compound	symmetry	case	theory	remark	volume [Å³ per atom]	measured
C26H12F2N2O4	No. 14	at 0.5 gigapascals	HSE06+D3	-	10	C26H12F2N2O4 (P21/c) at ambient pressure: volume 10.64 Å³/atom (295 K, diffraction)
SnGeSeTe	No. 160	-	DFT (LDA)	-	26	-
Mg4Hg2STe5	No. 156	at 3 gigapascals	TM	-	24	-
W2Ru5Ni	No. 38	-	HSE12	-	13	-
CoAu3	No. 139	-	MACE-MPA-0 (machine-learned potential)	not the ground state	16	-
trimanganese silicide	No. 194	parallel spins	DFT-r2SCAN	doubtful	13	Mn3Si (Fm-3m): volume 11.67 Å³/atom (diffraction)
Cs2UO4	Cmmm	+3% uniaxial strain along [100]	PET-OMat-S (machine-learned potential)	-	28	-
WRuIr2O8	No. 35	+3% [100] uniaxial strain	DFT (LDA)	-	11	-
lithium tetrachlorogallate	No. 82	at 2 gigapascals	SevenNet-l3i5 (machine-learned potential)	-	24	-
In3GaP2Sb2	No. 38	-	DFT-PBEsol	-	28	-
Ta6MoW4Ru	No. 44	-	DFT-PBEsol	-	16	-
HgCu8	No. 139	-	DFT-HSE06	-	13	-